Simulation summary

Formula & Space group & Case & Functional & Result & lab value \\
\hline
AlBN2 & P-4m2 & -3% uniaxial strain along [100] & DFT (LDA) & calculated direct gap E$_g$,dir 2.956 eV & - \\
rhombohedral Be$_3$S$_2$Se$_2$Zn & R3m, #160 & -3% (0001) biaxial strain & DFT-HSE06 & calculated direct gap E$_g$,dir 3.393 eV & - \\
monoclinic LaLuO$_6$Y$_2$ & Pm, #6 & uniaxial strain ε = -0.5% along [100] & DFT-HSE06 & calculated direct gap E$_g$,dir 5.521 eV & - \\
delafossite AgGaO$_2$ & R-3m, #166 & - & M06 & calculated direct gap E$_g$,dir 4.157 eV & AgGaO2 (β, cristobalite structure, Pna21): band gap 2.18 eV \\
TlPF6 & R-3 & - & r2SCAN+SOC & calculated direct gap E$_g$,dir 6.314 eV & - \\
rhombohedral BrFISc & R3m, #160 & - & DD-PBE0 & calculated direct gap E$_g$,dir 3.051 eV & - \\
θ-Al$_2$O$_3$ & C2/m, #12 & -1% (001) biaxial strain & CAM-B3LYP & calculated direct gap E$_g$,dir 10.49 eV & unstrained Al2O3 (R-3c): band gap 8.8 eV \\
monoclinic Ga$_2$S$_2$Se & Cc, #9 & -1% (001) biaxial strain & DFT (LDA) & calculated direct gap E$_g$,dir 1.530 eV & - \\
monoclinic Br$_4$Cs$_2$InK & P2/m, #10 & at 3 GPa & HISS & calculated direct gap E$_g$,dir 3.869 eV & - \\
tetragonal Hg$_2$MgPbS$_4$ & I-42m, #121 & - & HISS & calculated direct gap E$_g$,dir 2.747 eV; directionally averaged hole effective mass (harmonic mean) 0.747 m_0; Hill shear modulus 7.06 GPa; Young's modulus (Voigt–Reuss–Hill average) 20.33 GPa; elastic stiffness constant C$_{11}$ 70.89 GPa; elastic stiffness constant C$_{12}$ 54.28 GPa & - \\
Rb2HfF6 & Fm-3m & - & DD-r2SCANH & calculated direct gap E$_g$,dir 13.03 eV & - \\
Ba2BeN2 & I4/mmm & +0.75% uniaxial strain along [100] & evGW0@r2SCAN & calculated direct gap E$_g$,dir 1.752 eV & - \\
NaCdPO4 & I-4 & +3% biaxial strain in the (100) plane & DFT-HSE06 & calculated direct gap E$_g$,dir 5.272 eV & - \\
tetragonal InLiSe$_2$ & P-4m2, #115 & constrained to the LiGaSe$_2$ lattice & DFT-HSE06 & calculated direct gap E$_g$,dir 2.536 eV & unstrained InLiSe2 (Pna21): band gap 2.83 eV (300 K, UV-vis-NIR transmission) \\
tetragonal AgCu$_2$Se$_4$V & P-42m, #111 & - & DFT-HSE06 & calculated direct gap E$_g$,dir 1.953 eV & - \\
monoclinic Br$_6$HgPdTl$_2$ & C2/m, #12 & - & DFT-HSE06 & calculated direct gap E$_g$,dir 2.548 eV & - \\